First-principles data

1. rock-salt ZrN: HSE06 stiffness matrix element C44 131.5 GPa, Poisson's ratio νH in the Hill approximation 0.251, longitudinal wave velocity of the polycrystalline aggregate 8.188 km/s, transverse sound velocity vt of the polycrystalline aggregate 4.721 km/s, ΘD (elastic) 684.1 K; vs experimental value: C44 138 GPa (rock salt), Poisson's ratio 0.26, Debye temperature 515 K (calorimetric)
2. Ti3SnO8 (space group P2), +0.75% uniaxial strain along [100]: r²SCANh computed Eg 3.73 eV